Benchmark for K2Li14Zr3O14 (Immm)

Volume: calculated: r²SCAN 10.64 Å³/atom | measured: 10.60 Å³/atom (diffraction)